Relaxed structures from a DFT study of Pt on Cd's site in CdS (F-43m)

They can include metastable forms and reference structures, such as a clean host or a free molecule. Learned potentials proposed many of the starting structures, and made any amorphous part.

A periodic cell (Cd26PtS27, charge +2), relaxed in r2SCAN:
54
Lattice="-8.8163 0 8.8163 0 8.8163 8.8163 -8.8163 8.8163 0" pbc="T T T"
Cd -2.909 5.78 2.903
Cd -8.778 5.947 2.932
Cd -2.959 0.105 2.967
Cd -8.808 11.73 2.982
Cd -5.768 8.699 3.058
S -4.404 4.372 4.411
S -10.262 10.274 4.45
S -7.333 7.309 4.476
Cd -3.043 8.715 5.763
Cd -5.856 0.104 5.85
Cd -5.902 5.779 5.918
Cd -11.75 5.892 5.883
Cd -8.802 8.802 5.928
Cd -11.737 11.789 5.905
Cd -5.896 11.772 5.895
S -4.453 7.32 7.338
S -7.381 4.291 7.385
S -10.274 7.313 7.36
S -13.194 10.271 7.373
S -7.349 10.299 7.355
S -10.264 13.268 7.369
Pt -8.814 0.223 8.817
Cd -8.816 5.851 8.815
Cd -14.714 5.953 8.846
Cd -2.919 5.952 8.785
Cd -11.71 8.801 8.829
Cd -5.919 8.804 8.803
Cd -14.664 11.719 8.834
Cd -2.977 11.73 8.798
Cd -8.814 11.763 8.818
S -10.102 16.433 10.123
S -10.248 4.293 10.25
S -13.171 7.314 10.296
S -7.356 7.315 10.272
S -16.147 10.004 10.318
S -10.281 10.299 10.279
S -4.435 10.273 10.263
S -13.205 13.255 10.269
S -7.364 13.269 10.268
Cd -5.884 5.893 11.745
Cd -8.828 8.805 11.705
Cd -11.741 11.771 11.731
Cd -5.893 11.791 11.731
S -10.298 7.317 13.163
S -13.226 10.335 13.222
S -7.367 10.276 13.187
S -16.173 13.257 13.247
S -10.281 13.255 13.198
S -13.224 16.186 13.224
Cd -8.828 11.735 14.646
Cd -8.857 5.948 14.701
S -10.3 10.021 16.138
S -13.249 13.258 16.174
S -16.343 16.433 16.33

A periodic cell (Cd26PtS27, charge +2, atomic moments summing to 1.5 μB), relaxed in r2SCAN:
54
Lattice="-8.8163 0 8.8163 0 8.8163 8.8163 -8.8163 8.8163 0" pbc="T T T"
Cd -5.906 2.998 2.91
Cd -2.922 5.819 2.924
Cd -2.994 0.113 2.997
Cd -8.798 5.928 2.953
Cd -5.817 8.728 3.001
Cd -8.839 11.73 2.971
S -4.405 4.391 4.411
S -7.344 7.338 4.451
S -10.269 10.283 4.46
Cd -5.822 0.111 5.82
Cd -2.996 8.736 5.817
Cd -5.892 5.817 5.895
Cd -11.746 5.887 5.887
Cd -8.809 8.807 5.931
Cd -11.725 11.811 5.909
Cd -5.893 11.758 5.892
S -4.444 7.342 7.347
S -7.367 4.34 7.367
S -10.274 7.315 7.358
S -13.175 10.282 7.361
S -7.352 10.299 7.355
S -10.254 13.288 7.377
Cd -14.684 5.929 8.833
Cd -8.817 5.855 8.816
Cd -2.949 5.928 8.798
Cd -11.704 8.806 8.822
Cd -5.926 8.81 8.812
Cd -14.666 11.726 8.794
Cd -2.973 11.732 8.837
Cd -8.814 11.762 8.817
Pt -8.814 17.624 8.819
S -16.249 10.057 10.198
S -10.21 16.387 10.212
S -10.264 4.34 10.267
S -13.184 7.338 10.288
S -7.358 7.319 10.273
S -10.278 10.299 10.277
S -4.456 10.286 10.275
S -13.221 13.227 10.28
S -7.375 13.289 10.259
Cd -5.889 5.891 11.742
Cd -8.82 8.812 11.702
Cd -11.741 11.757 11.738
S -10.283 7.343 13.187
S -13.225 10.305 13.224
S -7.359 10.286 13.176
S -16.166 13.228 13.229
S -10.284 13.228 13.217
S -13.224 16.158 13.224
Cd -8.835 5.928 14.68
Cd -8.797 11.732 14.658
S -13.231 13.229 16.167
S -16.236 16.387 16.24
S -10.196 10.065 16.256

A periodic cell (Cd26PtS27, charge +4), relaxed in r2SCAN with forces of up to 0.17 eV/Å left:
54
Lattice="-8.8163 0 8.8163 0 8.8163 8.8163 -8.8163 8.8163 0" pbc="T T T"
Cd -2.979 2.986 0.085
Cd -5.835 5.844 0.057
Cd -5.868 2.974 2.928
Cd -2.99 0.088 3.005
Cd -0.09 2.985 2.997
Cd -8.741 5.827 3.002
Cd -5.835 8.735 2.987
S -4.407 4.419 4.409
S -7.364 7.359 4.43
S -10.278 10.28 4.445
Cd -5.821 0.088 5.81
Cd -8.727 2.975 5.826
Cd -0.075 5.837 5.82
Cd -2.989 8.735 5.82
Cd -2.947 2.975 5.889
Cd -11.733 5.895 5.898
Cd -5.87 5.882 5.883
Cd -8.817 8.821 5.93
Cd -5.896 11.742 5.895
S -7.345 10.288 7.35
S -7.362 4.414 7.36
S -10.283 7.341 7.352
S -4.412 7.364 7.369
S -13.211 10.271 7.36
S -10.264 13.229 7.37
Cd -5.839 2.979 8.734
Cd -2.979 5.846 8.759
Cd -8.813 5.924 8.817
Cd -11.705 8.82 8.812
Cd -5.927 8.822 8.82
Cd -8.816 11.718 8.815
Pt -8.813 17.56 8.818
S -16.364 10.113 10.118
S -10.149 16.327 10.184
S -10.267 4.418 10.275
S -7.346 7.343 10.284
S -13.219 7.363 10.265
S -10.286 10.287 10.283
S -4.418 10.271 10.274
S -13.23 13.217 10.293
S -7.366 13.229 10.263
Cd -5.898 5.897 11.734
Cd -8.814 8.823 11.702
Cd -11.74 11.741 11.734
Cd -11.762 5.884 11.751
S -10.267 7.361 13.203
S -13.227 10.3 13.222
S -7.35 10.278 13.191
S -16.15 13.219 13.223
S -10.299 13.21 13.232
S -13.222 16.141 13.225
S -13.219 13.216 16.154
S -10.079 10.108 16.332
S -16.3 16.332 16.268

A periodic cell (Cd26PtS27, atomic moments summing to 1.6 μB), relaxed in r2SCAN with forces of up to 0.11 eV/Å left:
54
Lattice="-8.8163 0 8.8163 0 8.8163 8.8163 -8.8163 8.8163 0" pbc="T T T"
Cd -2.904 0.013 2.905
Cd -2.911 5.807 2.913
Cd -8.821 5.951 2.889
Cd -8.773 11.71 2.941
Cd -5.814 8.752 3.004
S -4.405 4.381 4.411
S -7.337 7.308 4.445
S -10.274 10.273 4.422
Cd -3.001 8.761 5.812
Cd -5.912 0.014 5.911
Cd -5.901 5.807 5.908
Cd -11.761 5.89 5.873
Cd -8.806 8.81 5.891
Cd -11.744 11.762 5.891
S -4.434 7.312 7.341
S -7.345 10.291 7.349
S -7.369 4.323 7.371
S -10.277 7.327 7.357
S -13.213 10.272 7.36
S -10.277 13.237 7.356
Pt -8.817 0.271 8.816
Cd -8.816 5.851 8.816
Cd -14.746 5.952 8.811
Cd -2.884 5.953 8.823
Cd -11.744 8.81 8.826
Cd -5.886 8.811 8.806
Cd -8.813 11.767 8.819
Cd -14.696 11.707 8.861
S -10.146 16.33 10.153
S -10.261 4.323 10.263
S -13.19 7.309 10.295
S -7.354 7.329 10.277
S -16.125 10.136 10.328
S -10.285 10.291 10.286
S -4.415 10.273 10.276
S -7.35 13.238 10.283
S -13.209 13.253 10.265
Cd -8.825 8.811 11.743
Cd -11.75 11.787 11.743
Cd -5.886 11.761 11.744
Cd -5.874 5.89 11.758
S -10.292 7.311 13.193
S -13.225 10.319 13.223
S -7.356 10.275 13.214
S -16.181 13.254 13.241
S -10.272 13.254 13.204
S -13.225 16.192 13.225
Cd -8.811 5.953 14.746
Cd -8.863 11.716 14.686
Cd -14.703 11.787 14.7
S -10.324 10.149 16.121
S -13.243 13.254 16.18
S -16.297 16.33 16.301
Cd -11.759 11.714 17.585

A periodic cell (Cd26PtS27, charge -2), relaxed in r2SCAN with forces of up to 0.14 eV/Å left:
54
Lattice="-8.8163 0 8.8163 0 8.8163 8.8163 -8.8163 8.8163 0" pbc="T T T"
Cd -2.953 2.949 0.046
Cd -2.748 0.228 2.591
Cd -5.938 3.003 3.032
Cd -8.632 5.846 3.054
S -10.256 10.34 4.374
S -4.394 4.428 4.451
S -7.252 7.399 4.455
Cd -8.817 8.863 5.836
Cd -5.903 5.854 5.932
Cd -11.736 11.737 5.892
Cd -8.761 2.86 6.029
Cd -2.909 8.775 5.965
S -10.242 7.349 7.329
S -7.338 10.339 7.305
S -10.238 13.228 7.292
S -7.297 4.366 7.44
S -4.477 7.332 7.371
S -13.199 10.262 7.353
Cd -8.816 5.872 8.835
Cd -2.869 5.937 8.754
Cd -11.71 8.823 8.817
Cd -5.929 8.848 8.813
Cd -8.787 11.819 8.819
Pt -1.239 8.742 9.021
Cd -14.714 11.618 8.959
S -16.286 10.121 10.17
S -10.271 4.409 10.33
S -7.339 7.338 10.316
S -13.199 7.361 10.285
S -10.23 10.296 10.293
S -4.568 10.4 10.28
S -13.178 13.187 10.252
S -7.273 13.259 10.256
S -10.3 15.859 10.491
Cd -14.696 8.944 11.678
Cd -17.487 11.713 11.68
Cd -11.746 5.91 11.77
Cd -8.789 8.833 11.806
Cd -11.698 11.803 11.781
Cd -14.556 14.732 11.751
S -13.091 16.278 13.104
S -13.163 10.276 13.226
S -16.087 13.244 13.175
S -10.26 7.334 13.253
S -7.31 10.26 13.298
S -10.174 13.168 13.298
Cd -11.732 14.747 14.583
Cd -14.606 11.808 14.67
Cd -17.494 14.74 14.716
Cd -14.629 17.504 14.705
S -13.169 13.3 16.132
S -10.362 10.309 16.218
S -16.202 16.268 16.187
Cd -14.711 14.813 17.528

A periodic cell (Cd26PtS27, charge -1, atomic moments summing to 0.8 μB), relaxed in r2SCAN with forces of up to 0.13 eV/Å left:
54
Lattice="-8.8163 0 8.8163 0 8.8163 8.8163 -8.8163 8.8163 0" pbc="T T T"
Cd -2.895 0.02 2.895
Cd -2.936 5.844 2.939
Cd -8.839 11.698 2.924
Cd -5.816 8.712 2.973
S -4.419 4.386 4.424
S -7.345 7.3 4.444
S -10.309 10.285 4.459
Cd -2.966 8.717 5.819
Cd -5.916 5.804 5.919
Cd -8.809 8.818 5.881
Cd -11.766 11.775 5.932
S -10.273 7.313 7.34
S -4.437 7.302 7.347
S -13.227 10.245 7.346
S -7.331 10.291 7.336
S -10.263 13.252 7.344
S -7.371 4.307 7.378
Cd -8.815 5.846 8.817
Cd -11.753 8.791 8.815
Cd -5.878 8.819 8.81
Cd -2.914 11.695 8.837
Cd -8.804 11.782 8.807
Cd -11.634 14.822 8.835
Cd -14.708 11.667 8.866
Pt -9.079 0.738 9.087
S -10.132 16.439 10.135
S -13.164 13.234 10.219
S -10.285 4.388 10.291
S -13.202 7.274 10.26
S -7.336 7.315 10.276
S -10.262 10.263 10.267
S -4.451 10.287 10.309
S -7.34 13.254 10.267
S -16.116 10.193 10.411
Cd -8.837 14.823 11.637
Cd -11.73 11.77 11.729
Cd -14.659 14.66 11.732
Cd -8.812 8.793 11.756
Cd -5.927 11.777 11.763
S -10.255 7.274 13.207
S -7.336 10.246 13.228
S -13.188 10.259 13.191
S -16.148 13.191 13.192
S -10.219 13.234 13.165
S -13.176 16.143 13.18
Cd -8.857 11.673 14.701
Cd -14.658 11.754 14.661
Cd -17.51 14.729 14.727
Cd -11.732 14.658 14.66
Cd -14.711 17.534 14.714
S -10.395 10.197 16.115
S -13.186 13.189 16.154
S -16.203 16.225 16.208
Cd -14.725 14.727 17.513

A periodic cell (Cd26PtS27, charge +1, atomic moments summing to 0.8 μB), relaxed in r2SCAN with forces of up to 0.12 eV/Å left:
54
Lattice="-8.8163 0 8.8163 0 8.8163 8.8163 -8.8163 8.8163 0" pbc="T T T"
Cd -2.896 5.766 2.897
Cd -8.824 5.986 2.91
Cd -2.969 0.096 2.972
Cd -8.778 11.68 2.958
Cd -5.758 8.681 3.06
S -4.405 4.38 4.411
S -7.339 7.301 4.478
S -10.272 10.286 4.459
Cd -5.847 0.095 5.845
Cd -3.052 8.696 5.761
Cd -5.916 5.766 5.923
Cd -11.751 5.883 5.881
Cd -8.808 8.807 5.921
Cd -11.721 11.813 5.915
Cd -5.894 11.785 5.893
S -4.468 7.307 7.341
S -7.382 4.266 7.384
S -10.269 7.307 7.364
S -13.178 10.284 7.361
S -7.353 10.305 7.358
S -10.257 13.305 7.374
Pt -8.814 0.261 8.819
Cd -8.816 5.823 8.816
Cd -14.728 5.987 8.808
Cd -2.906 5.986 8.823
Cd -11.715 8.806 8.823
Cd -5.915 8.809 8.809
Cd -2.958 11.684 8.774
Cd -8.815 11.789 8.818
Cd -14.681 11.675 8.856
S -10.167 16.457 10.17
S -10.247 4.267 10.251
S -13.158 7.301 10.293
S -7.361 7.309 10.27
S -16.116 9.997 10.338
S -10.277 10.304 10.277
S -4.451 10.287 10.275
S -13.211 13.247 10.259
S -7.371 13.306 10.263
Cd -5.882 5.883 11.749
Cd -8.823 8.809 11.713
Cd -11.742 11.784 11.734
Cd -5.909 11.815 11.72
S -10.292 7.306 13.16
S -13.225 10.329 13.223
S -7.357 10.288 13.177
S -16.185 13.248 13.24
S -10.268 13.248 13.205
S -13.224 16.172 13.225
Cd -8.812 5.986 14.723
Cd -8.856 11.686 14.669
S -10.329 10.013 16.117
S -13.242 13.249 16.185
S -16.28 16.457 16.281

A periodic cell (Cd26PtS27, charge +1, atomic moments summing to 2.3 μB), relaxed in r2SCAN with forces of up to 0.13 eV/Å left:
54
Lattice="-8.8163 0 8.8163 0 8.8163 8.8163 -8.8163 8.8163 0" pbc="T T T"
Cd -2.929 2.938 0.026
Cd -5.871 5.881 0.021
Cd -2.942 0.034 2.941
Cd -0.025 2.936 2.929
Cd -5.879 2.951 2.94
Cd -8.8 5.882 2.945
Cd -5.887 8.815 2.929
S -4.408 4.413 4.408
S -7.353 7.358 4.407
S -10.278 10.278 4.413
Cd -5.875 0.033 5.875
Cd -8.792 2.937 5.888
Cd -2.939 2.95 5.875
Cd -11.75 5.883 5.882
Cd -5.874 5.895 5.87
Cd -0.018 5.882 5.872
Cd -8.817 8.821 5.898
Cd -2.929 8.813 5.889
Cd -5.882 11.752 5.882
S -7.349 4.414 7.35
S -10.284 7.341 7.347
S -7.347 10.286 7.349
S -4.409 7.357 7.353
S -13.217 10.278 7.353
S -10.279 13.225 7.353
Cd -5.885 2.937 8.789
Cd -8.815 5.894 8.818
Cd -2.946 5.881 8.795
Cd -11.732 8.82 8.815
Cd -5.898 8.823 8.818
Cd -8.816 11.752 8.816
Pt -8.813 17.584 8.819
S -16.28 10.177 10.165
S -10.199 16.251 10.197
S -10.282 4.414 10.284
S -7.345 7.344 10.288
S -13.223 7.358 10.281
S -10.283 10.287 10.285
S -4.412 10.28 10.282
S -13.227 13.215 10.283
S -7.353 13.227 10.282
Cd -5.883 5.883 11.75
Cd -8.816 8.823 11.734
Cd -11.759 5.895 11.761
Cd -11.75 11.751 11.752
S -10.277 7.358 13.227
S -13.223 10.285 13.226
S -7.352 10.279 13.221
S -16.165 13.215 13.221
S -10.282 13.215 13.23
S -13.224 16.162 13.225
S -13.219 13.216 16.168
S -10.163 10.172 16.288
S -16.249 16.251 16.253

A periodic cell (Cd26PtS27, charge +3, atomic moments summing to 0.7 μB), relaxed in r2SCAN:
54
Lattice="-8.8163 0 8.8163 0 8.8163 8.8163 -8.8163 8.8163 0" pbc="T T T"
Cd -5.896 2.984 2.915
Cd -2.929 5.825 2.927
Cd -2.99 0.12 2.996
Cd -8.767 5.901 2.97
Cd -5.812 8.727 3.009
Cd -8.858 11.764 2.997
S -4.406 4.386 4.411
S -7.342 7.342 4.451
S -10.265 10.274 4.457
Cd -5.827 0.119 5.82
Cd -3.001 8.736 5.809
Cd -5.885 5.825 5.893
Cd -11.743 5.898 5.889
Cd -8.806 8.804 5.939
Cd -11.736 11.797 5.903
Cd -5.894 11.752 5.895
S -4.437 7.346 7.346
S -7.365 4.348 7.367
S -10.273 7.318 7.359
S -13.184 10.271 7.368
S -7.35 10.297 7.355
S -10.26 13.264 7.373
Pt -8.814 0.008 8.819
Cd -8.817 5.865 8.816
Cd -2.961 5.903 8.773
Cd -11.698 8.802 8.825
Cd -5.931 8.806 8.808
Cd -14.648 11.756 8.779
Cd -8.813 11.75 8.818
Cd -14.672 5.904 8.858
Cd -2.99 11.763 8.852
S -16.265 10.061 10.192
S -10.159 16.372 10.172
S -10.265 4.349 10.268
S -13.19 7.342 10.288
S -7.357 7.32 10.272
S -10.28 10.298 10.277
S -4.445 10.275 10.267
S -13.218 13.234 10.287
S -7.369 13.267 10.263
Cd -5.891 5.9 11.741
Cd -8.825 8.807 11.693
Cd -11.74 11.751 11.734
S -10.286 7.346 13.186
S -13.225 10.31 13.223
S -7.365 10.275 13.179
S -16.158 13.236 13.235
S -10.293 13.236 13.212
S -13.224 16.168 13.224
Cd -8.776 11.767 14.634
Cd -8.866 5.901 14.663
S -13.234 13.237 16.16
S -10.18 10.069 16.261
S -16.287 16.373 16.281

A periodic cell (Cd26PtS27, charge -1, atomic moments summing to 0.8 μB), relaxed in r2SCAN with forces of up to 0.18 eV/Å left:
54
Lattice="-8.8163 0 8.8163 0 8.8163 8.8163 -8.8163 8.8163 0" pbc="T T T"
Cd -2.993 3.019 0.059
Cd -5.837 5.836 0.085
Cd -2.973 5.9 2.955
S -7.369 7.381 4.342
S -10.303 10.3 4.341
S -4.455 4.402 4.397
Cd -2.99 2.9 5.832
Cd -5.949 5.902 5.832
Cd -8.841 8.845 5.817
Cd -0.051 5.89 5.894
Cd -2.934 8.839 5.912
S -7.365 4.425 7.347
S -4.469 7.349 7.308
S -10.3 7.378 7.327
S -13.273 10.291 7.347
S -7.368 10.311 7.3
S -10.349 13.185 7.308
Cd -8.847 5.9 8.806
Cd -2.92 5.949 8.77
Cd -11.793 8.838 8.805
Cd -5.908 8.85 8.778
Cd -8.848 11.773 8.782
Cd -14.755 11.751 8.885
S -10.161 16.33 9.984
S -16.261 10.223 10.15
S -10.294 4.446 10.319
S -13.236 7.381 10.317
S -7.372 7.377 10.271
S -10.314 10.305 10.278
S -4.465 10.3 10.287
S -7.378 13.184 10.302
S -13.214 13.282 10.254
Cd -2.857 8.812 11.598
Cd -8.863 14.832 11.596
Cd -5.882 5.921 11.745
Cd -14.766 8.962 11.681
Cd -17.552 11.721 11.664
Cd -8.859 8.835 11.753
Cd -5.946 11.72 11.804
Cd -11.773 11.816 11.755
S -10.315 7.352 13.22
S -13.22 10.306 13.213
S -16.189 13.258 13.193
S -10.255 13.299 13.17
S -13.212 16.242 13.172
S -7.408 10.258 13.286
Cd -14.701 11.805 14.647
Cd -11.768 14.744 14.64
Cd -8.886 11.778 14.737
Cd -14.764 17.587 14.767
S -13.223 13.261 16.131
S -10.402 10.352 16.222
S -16.15 16.016 16.227
Pt -9.052 8.585 16.904

A periodic cell (Cd26PtS27, charge -1, atomic moments summing to 0.8 μB), relaxed in r2SCAN with forces of up to 0.16 eV/Å left:
54
Lattice="-8.8163 0 8.8163 0 8.8163 8.8163 -8.8163 8.8163 0" pbc="T T T"
Cd -5.92 5.911 0.017
Cd -11.615 8.818 2.813
Cd -8.796 5.945 2.885
Cd -2.984 5.904 2.929
Cd -5.932 8.821 2.901
Cd -0.095 3.03 2.974
S -4.42 4.404 4.416
S -7.331 7.339 4.441
S -10.317 10.303 4.44
Cd -0.11 5.847 5.797
Cd -3.026 2.908 5.917
Cd -5.854 5.896 5.915
Cd -8.801 8.85 5.868
S -7.361 4.423 7.346
S -10.292 7.379 7.336
S -4.362 7.378 7.337
S -7.319 10.313 7.329
S -10.326 13.192 7.338
S -13.322 10.263 7.377
Cd -8.824 5.912 8.812
Cd -11.772 8.85 8.809
Cd -5.84 8.851 8.802
Cd -8.804 11.78 8.8
Cd -11.614 14.837 8.83
Cd -5.949 2.961 8.877
Pt -16.88 8.599 9.03
S -10.003 16.33 10.129
S -13.178 13.297 10.229
S -10.334 4.452 10.26
S -13.228 7.361 10.273
S -7.337 7.378 10.271
S -10.293 10.309 10.272
S -4.361 10.304 10.266
S -7.332 13.19 10.305
S -16.235 10.357 10.401
Cd -5.836 5.928 11.739
Cd -8.827 8.84 11.75
Cd -11.771 11.806 11.744
Cd -5.86 11.725 11.762
S -10.341 7.381 13.194
S -13.224 10.293 13.194
S -7.368 10.294 13.233
S -16.146 13.263 13.195
S -10.27 13.272 13.191
S -13.18 16.245 13.178
Cd -5.971 8.77 14.716
Cd -11.69 8.961 14.744
Cd -8.899 11.748 14.733
Cd -14.66 11.804 14.664
Cd -11.77 14.731 14.665
S -16.24 16.024 16.108
S -10.155 10.211 16.244
S -13.21 13.255 16.164
Cd -11.678 11.72 17.517

A periodic cell (Cd26PtS27, charge -2), relaxed in r2SCAN:
54
Lattice="-8.8163 0 8.8163 0 8.8163 8.8163 -8.8163 8.8163 0" pbc="T T T"
Cd -2.847 2.881 0.071
Cd -0.076 2.868 2.823
Cd -5.885 8.713 2.93
S -4.408 4.41 4.409
S -7.394 7.29 4.397
S -10.331 10.264 4.4
Cd -8.835 8.814 5.843
Cd -2.929 2.955 5.882
Cd -5.86 5.923 5.861
Cd -2.932 8.712 5.886
Cd -8.739 2.871 5.993
S -7.315 4.493 7.331
S -10.31 7.326 7.322
S -7.347 10.244 7.348
S -13.225 10.265 7.299
S -4.395 7.288 7.398
S -10.278 13.217 7.352
Cd -5.962 2.881 8.75
Pt -8.819 1.221 8.817
Cd -8.815 5.906 8.817
Cd -11.786 8.814 8.798
Cd -5.846 8.814 8.834
Cd -8.818 11.75 8.816
Cd -11.667 14.723 8.935
S -13.235 7.29 10.236
S -10.185 16.26 10.194
S -10.312 4.495 10.308
S -7.32 7.327 10.315
S -10.284 10.244 10.287
S -4.405 10.265 10.335
S -13.218 13.16 10.252
S -7.354 13.219 10.28
S -16.035 10.312 10.4
Cd -5.89 11.772 11.747
Cd -8.939 14.716 11.677
Cd -11.707 17.52 11.703
Cd -11.774 5.924 11.772
Cd -8.799 8.814 11.79
Cd -11.772 11.73 11.78
Cd -14.685 14.6 11.766
S -10.238 7.288 13.237
S -13.223 10.188 13.225
S -7.3 10.265 13.234
S -16.206 13.148 13.214
S -10.239 13.148 13.238
S -13.223 16.099 13.226
Cd -14.676 11.73 14.67
Cd -11.763 14.599 14.683
Cd -14.743 17.521 14.744
Cd -17.512 14.715 14.77
S -10.413 10.315 16.047
S -13.224 13.156 16.201
S -16.261 16.258 16.255
Cd -14.779 14.722 17.512

A periodic cell (Cd26PtS27, charge -2), relaxed in r2SCAN with forces of up to 0.12 eV/Å left:
54
Lattice="-8.8163 0 8.8163 0 8.8163 8.8163 -8.8163 8.8163 0" pbc="T T T"
Cd -2.748 2.84 0.121
Cd -0.108 2.852 2.771
Cd -5.879 2.958 2.921
Cd -5.913 8.716 2.935
Cd -2.984 5.959 2.98
S -4.414 4.412 4.417
S -7.397 7.278 4.405
S -10.328 10.266 4.399
Cd -8.833 8.818 5.84
Cd -8.755 2.894 5.923
Cd -2.921 2.96 5.88
Cd -5.882 5.899 5.881
Cd -2.953 8.704 5.895
S -7.331 4.449 7.344
S -10.306 7.323 7.314
S -7.338 10.239 7.344
S -13.217 10.264 7.295
S -10.263 13.214 7.349
S -4.405 7.274 7.403
Cd -5.909 2.899 8.77
Cd -8.808 5.914 8.813
Cd -11.788 8.802 8.796
Cd -5.835 8.819 8.838
Cd -8.811 11.737 8.814
Pt -8.947 1.237 8.915
Cd -11.632 14.74 8.926
S -13.252 7.301 10.238
S -10.151 16.305 10.159
S -10.319 4.555 10.332
S -7.308 7.325 10.313
S -10.278 10.231 10.284
S -4.391 10.264 10.336
S -13.189 13.178 10.253
S -7.345 13.215 10.267
S -16.033 10.311 10.37
Cd -8.926 14.735 11.639
Cd -11.693 17.515 11.699
Cd -8.795 8.803 11.793
Cd -11.769 11.713 11.775
Cd -14.689 14.588 11.771
S -13.225 10.181 13.216
S -7.286 10.261 13.223
S -16.205 13.117 13.195
S -10.243 13.171 13.2
S -13.204 16.085 13.215
S -10.236 7.294 13.252
Cd -14.661 11.734 14.674
Cd -11.766 14.58 14.695
Cd -17.495 14.693 14.746
Cd -14.721 17.514 14.726
S -10.394 10.313 16
S -13.179 13.11 16.224
S -16.221 16.221 16.227
Cd -14.741 14.69 17.495

A periodic cell (Cd63PtS64, charge +2), relaxed in r2SCAN:
128
Lattice="-11.755 0 11.755 0 11.755 11.755 -11.755 11.755 0" pbc="T T T"
Cd -2.913 5.817 2.909
Cd -8.825 5.9 2.927
Cd -5.835 8.759 2.947
Cd -11.713 8.9 2.923
Cd -2.952 0.104 2.957
Cd -11.742 14.657 2.964
Cd -8.69 11.651 3.076
S -4.4 4.386 4.401
S -7.343 7.329 4.413
S -13.198 13.216 4.444
S -10.268 10.266 4.474
Cd -2.952 8.758 5.829
Cd -5.878 0.017 5.877
Cd -5.877 5.854 5.878
Cd -14.685 8.836 5.885
Cd -8.803 8.755 5.93
Cd -11.737 11.746 5.94
Cd -5.879 11.725 5.877
Cd -14.693 14.717 5.908
Cd -8.812 14.701 5.908
S -4.411 7.329 7.344
S -7.354 4.386 7.356
S -10.297 7.301 7.381
S -13.222 10.275 7.37
S -7.35 10.271 7.356
S -16.159 13.219 7.356
S -10.277 13.235 7.368
S -13.212 16.181 7.362
Cd -3.065 11.662 8.681
Cd -8.805 0.104 8.797
Cd -8.842 5.816 8.847
Cd -14.697 5.894 8.813
Cd -2.93 5.899 8.829
Cd -17.629 8.837 8.827
Cd -11.749 8.808 8.834
Cd -5.918 8.761 8.809
Cd -8.821 11.745 8.823
Cd -14.682 11.761 8.831
Cd -17.61 14.713 8.823
Cd -11.756 14.7 8.832
Cd -5.908 14.702 8.809
Cd -8.835 17.663 8.833
S -10.32 4.308 10.322
S -13.219 7.327 10.292
S -7.374 7.305 10.299
S -16.145 10.276 10.291
S -10.289 10.282 10.289
S -4.455 10.274 10.27
S -19.078 13.213 10.316
S -13.22 13.228 10.291
S -7.364 13.235 10.278
S -16.152 16.179 10.3
S -10.288 16.179 10.289
S -13.207 19.153 10.304
Cd -8.833 8.809 11.749
Cd -2.909 8.908 11.72
Cd -5.933 11.746 11.736
Cd -2.955 14.653 11.732
Pt -11.756 0.242 11.755
Cd -11.756 5.87 11.755
Cd -14.678 8.809 11.761
Cd -20.604 8.908 11.789
Cd -17.578 11.745 11.774
Cd -11.756 11.755 11.755
Cd -20.561 14.646 11.778
Cd -14.681 14.698 11.756
Cd -8.83 14.699 11.755
Cd -17.618 17.648 11.772
Cd -11.755 17.634 11.756
S -13.037 22.323 13.058
S -13.19 4.309 13.19
S -16.135 7.304 13.211
S -10.292 7.327 13.218
S -19.053 10.27 13.241
S -13.222 10.282 13.221
S -7.365 10.277 13.219
S -16.147 13.235 13.232
S -10.291 13.228 13.219
S -4.434 13.214 13.196
S -19.117 16.141 13.232
S -13.222 16.179 13.221
S -7.359 16.18 13.21
S -16.113 19.175 13.203
S -10.303 19.154 13.207
S -22.027 12.952 13.257
Cd -8.815 5.893 14.695
Cd -11.762 8.808 14.676
Cd -5.883 8.836 14.683
Cd -14.69 11.745 14.687
Cd -8.829 11.762 14.679
Cd -17.606 14.7 14.699
Cd -11.755 14.7 14.678
Cd -5.902 14.715 14.688
Cd -14.678 17.663 14.676
S -13.213 7.303 16.132
S -10.289 10.276 16.141
S -13.234 13.236 16.142
S -16.154 16.204 16.148
S -10.298 16.182 16.148
S -13.207 19.173 16.116
S -16.131 22.066 16.131
S -16.16 10.271 16.155
S -7.352 13.22 16.155
S -19.073 13.252 16.195
S -22.032 16.145 16.153
S -19.102 19.123 16.162
Cd -8.827 8.836 17.625
Cd -11.774 11.748 17.57
Cd -14.701 14.702 17.599
Cd -8.818 14.718 17.602
Cd -23.498 17.649 17.648
Cd -17.634 17.649 17.632
Cd -11.769 17.651 17.616
S -13.243 10.271 19.04
S -10.313 13.217 19.066
S -16.195 13.255 19.069
S -13.236 16.146 19.11
S -19.116 16.204 19.114
S -16.166 19.124 19.102
S -22.062 19.173 19.149
S -19.136 22.067 19.133
Cd -11.77 14.661 20.543
Cd -11.801 8.901 20.587
S -13.239 12.962 22.01
S -16.152 16.144 22.031
S -19.155 19.177 22.061
S -22.229 22.324 22.209
Cd -17.651 17.651 23.493
